First-principles data

1. Ga3BP4 (space group Pmm2, no. 25): PET-OMAD-S (machine-learned potential) (remark: without LO-TO splitting) ω_max(Γ) 649 cm⁻¹
2. CsBrF6 (space group R-3m, no. 166), +2.25% biaxial strain in (11-20), no Poisson relaxation: DFT (PBEsol) (remark: without LO-TO splitting) ω_max(Γ) 552 cm⁻¹; vs lab value: unstrained CsBrF6 (R-3): highest zone-centre phonon 562 cm⁻¹ (powder, Raman)
3. Ca4Pd (space group Pm-3m, no. 221): HISS density of electronic states g(E) within roughly 0.2 eV on either side of the Fermi level 0.604 states/eV per atom, G_Hill 14.92 GPa, VRH-averaged elastic modulus E 37.16 GPa, C11 47.17 GPa, C12 12.94 GPa, C44 13.61 GPa
4. FeNbF6 (space group Fm-3m, no. 225): DFT (PBEsol) enthalpy of formation -2.6 eV atom⁻¹
5. ZrRhAl2 (space group Cmcm, no. 63): DFT (r2SCAN) length of lattice vector a 4.169 Å, b lattice parameter 9.714 Å, lattice constant c 6.651 Å, density ρ 6.118 g/cm^3, average distance from each atom to its closest neighbor 2.553 Å
6. D03 Cu3Al: DFT (PBEsol) (remark: without LO-TO splitting) ω_max(Γ) 298 cm⁻¹
7. HfScCu (space group I4mm, no. 107): DFT (r2SCAN) (remark: doubtful) phonon contribution to the basal-plane electrical resistivity at 300 K 118.1 micro-ohm cm, ρ_c (phonon-limited, 300 K) 289.7 micro-ohm cm, total EPC strength λ 1.613, mean free path of electrons at 300 K 0.822 nm
8. CoRh2Pt (space group I-4m2, no. 119): DFT (LDA) enthalpy of formation 0.0 eV atom⁻¹
9. C2H6Zn (space group P2_1/c, no. 14), P = 2 GPa: SOGGA calculated energy gap 4.0 eV
10. PbSi5C6 (space group Pmm2, no. 25): GFN1-xTB (tight binding) lowest optical phonon frequency at Γ (imaginary shown as negative) 102.0 cm⁻¹
11. Mg7Sb (space group P-6m2): r2SCAN+SOC volume per atom 23 Å3/atom
12. BSiPN4 (space group R3, no. 146): DFT (PBEsol) elastic-constant Debye temperature T_D 850.1 K
13. ScIr2Ga2 (space group I4/mmm, no. 139), lattice fixed to that of LaIr2Ga2: AM05+U calculated energy gap 0.0 eV
14. ZnIn2Se4 (space group P-42m, no. 111): DFT (PBEsol) volume per atom 27 Å3/atom; vs lab value: ZnIn2Se4 (I-4): volume 26.60 Å³/atom (diffraction)
15. GaAl2P2Sb (space group Imm2): DFT (r2SCAN) calculated smallest direct gap 1.075 eV
16. Ti3RuCN3 (space group R3m), on the lattice of Ti3NbCN3: optPBE-vdW density of electronic states g(E) within roughly 0.2 eV on either side of the Fermi level 0.508 states/eV per atom
17. LaPt4Al3 (space group R-3m, no. 166), +0.75% biaxial strain parallel to (11-20): DFT (r2SCAN) density of electronic states g(E) within roughly 0.2 eV on either side of the Fermi level 0.252 states/eV per atom, ΔE vs. the undeformed cell 1.328 meV/atom, average of the two in-plane principal stresses (tension taken as positive) 1.594 GPa
18. Y4CS2 (space group Cmmm): WC density of electronic states g(E) within roughly 0.2 eV on either side of the Fermi level 0.561 states/eV per atom
19. Cr2Ir (space group Cmcm, no. 63), shear strain of +1.12% between the [100] and [010] directions: DFT (r2SCAN) average distance from each atom to its closest neighbor 2.541 Å, shortest center-to-vertex distance in the Cr coordination polyhedron 2.483 Å, maximum distance from Cr to its first-shell neighbors 2.752 Å
20. CoSnSi (space group F-43m, no. 216), lattice fixed to that of CoAlSi: DFT (r2SCAN) average distance from each atom to its closest neighbor 2.362 Å, mean Sn-site bond distance (CN = 4) 2.362 Å
21. Mg2Sc6O (space group Fm-3m): MACE-MPA-0 (machine-learned potential) volume per atom 21 Å3/atom
22. Cs2LiMoF6 (space group Fm-3m, no. 225): PBEsol+DMFT largest paramagnetic-state d-shell local moment at long times 2.866 μ_B, largest equal-time local magnetic moment of any d shell 2.960 μ_B
23. hexagonal WSi2 (space group P6_222, no. 180), +0.5% strain applied along the [1-100] axis: DFT (r2SCAN) (remark: doubtful: the gap is so narrow that the bands may be crossed or inverted) calculated smallest direct gap 0.797 eV
24. Sr3PbSe4 (space group Pmmm, no. 47): r2SCAN0 calculated energy gap 3.6 eV
25. quaternary Heusler MnCoNiSn (space group F-43m), +1% biaxial strain in the (001) plane, other dimensions held: DFT (PBEsol) lowest optical phonon frequency at Γ (imaginary shown as negative) 172.8 cm⁻¹
26. PNO2F6 (space group C2/m): r2SCAN+rVV10 (remark: doubtful) harmonic average of the effective mass of holes over crystal directions 8.802 m₀
27. Zn2Al (space group I4/mmm, no. 139): hybrid DFT (HSE06) enthalpy of formation 0.1 eV atom⁻¹
28. Ba2CdWO6 (space group I4/m, no. 87): DFT (PBEsol) incompressibility 131 GPa
29. Ca2Cu3Sb (space group R-3m, no. 166), lattice fixed to that of Ca2Pd3Sb: hybrid DFT (HSE06) density of electronic states g(E) within roughly 0.2 eV on either side of the Fermi level 0.405 states/eV per atom
30. NiSnSb (space group R-3m): SCAN (remark: doubtful: it includes the strain energy of another functional's geometry) enthalpy of formation -0.1 eV atom⁻¹
31. Mg2SSe (space group P-4m2, no. 115), +1.5% biaxial strain in (100), no Poisson relaxation: DFT (r2SCAN) ΔE vs. the undeformed cell 4.119 meV/atom, average of the two in-plane principal stresses (tension taken as positive) 1.807 GPa
32. Zn6HgS6Se (space group R3m): Stillinger-Weber (force field) lowest optical phonon frequency at Γ (imaginary shown as negative) 30.16 cm⁻¹